formula, symmetry, system, functional, remark, result, measured
ordered Sn₀.₂₅Ge₀.₅Si₀.₂₅O₂, "Pmmm, #47", -, HSE06@PBE, -, theoretical bandgap 3.72 eV, -
BiGaSb₂Te₆, "R3m, #160", -, LDA, -, formation energy -0.14 eV per atom, -
TiSi, Cmmm, +2.4% biaxial strain in the (100) plane, PBEsol, -, frequency of the lowest Γ-point optical mode (negative values denote imaginary frequencies) 102.1 cm⁻¹, -
Pb₃ZnSSe₃, "R3m, #160", -, rev-vdW-DF2, -, electron effective mass m* 0.53 mₑ, -
Pb2HfTiO6, Amm2, -, SevenNet-0 (machine-learned potential), -, atomic volume 13.9 A^3/atom, -
HfSi7C8, P3m1, -, HSE06@PBE, -, theoretical Eg (direct) 2.129 eV, -
PtGa₂, "I4/mcm, #140", -, PBE, doubtful, lattice parameter c 5.413 Å, -
tin monotelluride, "R3m, #160", -, PBEsol, -, atomic volume 30.9 A^3/atom, SnTe (Fm-3m): volume 31.55 Å³/atom (diffraction)
γ-TiCu, "P4/nmm, #129", pressure: 5 GPa, PET-MAD-S 1.6 (machine-learned potential), -, atomic volume 13.6 A^3/atom, TiCu (P4/nmm) at ambient pressure: volume 14.22 Å³/atom (diffraction)
titanium orthosilicate, "I4₁md, #109", "(100) biaxial strain, ε = +1.5%", PBE, -, lattice parameter c 5.832 Å; crystallographic density Dx 4.050 g/cm^3; average nearest-neighbor distance 1.815 Å; minimum distance from O to its nearest neighbors 1.754 Å; maximum distance from O to its first-shell neighbors 2.021 Å; strain along the (100) plane normal -0.717 %, -
chalcopyrite copper aluminium disulphide, -, -, PW91, -, atomic volume 19.1 A^3/atom, volume 18.38 Å³/atom (diffraction)
ordered PbHf₀.₅Ti₀.₅S₃, "Pmm2, #25", -, PBEsol, doubtful, hole effective mass (harmonic mean over directions) 0.579 mₑ, -
BaSrZrSnO₆, "F4̄3m, #216", "+2.4% biaxial strain parallel to (001), zero out-of-plane strain", HSE06@PBE, -, theoretical Eg (direct) 5.561 eV, -
InB₂P₃, "R3, #146", "(112̄0) biaxial strain, ε = +2%", PBE, -, lattice constant a 6.185 Å; lattice parameter c 18.40 Å; crystallographic density Dx 3.808 g/cm^3; average nearest-neighbor distance 2.078 Å; minimum distance from P to its nearest neighbors 1.912 Å; maximum distance from P to its first-shell neighbors 2.651 Å, -
ordered Zr₀.₂₅Ti₀.₇₅O₂, "C222, #21", "(010) biaxial strain, ε = -1.5%", PBE, -, "strain energy 4.401 meV per atom; average in-plane normal stress (+ tensile, − compressive) -3.785 GPa", -
Fe₃Co₃Pb₂C₂, "Pmmm, #47", "(100) biaxial strain, ε = +0.5%", SevenNet-0 (machine-learned potential), -, atomic volume 12.1 A^3/atom, -
Mn₆AuGaC₂, "P4/mmm, #123", -, PBE, -, atomic volume 11.9 A^3/atom, -
Zr₂N₂S, "P6₃/mmc, #194", -, PBE, doubtful, atomic volume 14.6 A^3/atom, volume 14.47 Å³/atom (diffraction)
HfZrSiPd, "Pm, #6", -, PET-MAD-S 1.6 (machine-learned potential), -, bulk modulus 142 GPa, -
ordered Ga₀.₂₅Al₀.₇₅N, "Cm, #8", -, LDA, -, electron effective mass m* 0.30 mₑ, -
Ge₂As₂Te₅, "P3̄m1, #164", "-3% biaxial strain parallel to (0001), zero out-of-plane strain", rev-vdW-DF2, -, average nearest-neighbor distance 2.869 Å; minimum distance from Te to its nearest neighbors 2.822 Å; maximum distance from Te to its first-shell neighbors 2.980 Å, -
Sn2VSe6, -, sheet, LDA, -, E_vac − EF 5.80 eV, -
SnSiGe2, P-4m2, -, PET-OMat-S (machine-learned potential), -, formation energy 0.08 eV per atom, -
disodium disulfide, "Pm3̄m, #221", -, WC, -, formation energy -0.63 eV per atom, "Na2S2 (P-62m): formation enthalpy -397 kJ/mol, or -1.029 eV/atom (298 K)"
GeSi3, Pm, -, PBE, -, minimum distance from Ge to its nearest neighbors 2.411 Å; maximum distance from Ge to its first-shell neighbors 2.461 Å, -
TiVO₄, "I4̄m2, #119", -1% uniaxial strain parallel to [001], PBE, -, lattice constant a 3.780 Å; lattice parameter c 9.467 Å; crystallographic density Dx 3.996 g/cm^3; average nearest-neighbor distance 1.930 Å; minimum distance from V to its nearest neighbors 1.923 Å; maximum distance from V to its first-shell neighbors 1.945 Å, -
RuPtInSb, "Cm, #8", "(001) biaxial strain, ε = +2.4%", SevenNet-l3i5 (machine-learned potential), -, "strain energy 9.388 meV per atom; average in-plane normal stress (+ tensile, − compressive) 3.156 GPa", -
YAgSeTe, "R3m, #160", -, RPBE, -, hole effective mass (harmonic mean over directions) 0.244 mₑ, -
TiMo₄, "R3̄m, #166", pressure: 4 GPa, r2SCAN, -, atomic volume 15.9 A^3/atom, -
SrSi2Ge, P4/mmm, at 0.5 GPa, r2SCAN, doubtful, electronic density of states near the Fermi level (within about 0.2 eV) 0.260 states/eV per atom; mean Fermi velocity ⟨vF⟩ 6.610 10⁵ m/s, -
IrPd₃, "P6̄m2, #187", -, PBE, -, N(EF) 1.770 states/eV per atom, -
K₃Mo₂O₇I, "P6₃/mmc, #194", -, AM05, doubtful: it includes the strain energy of another functional's geometry, formation energy -2.02 eV per atom, -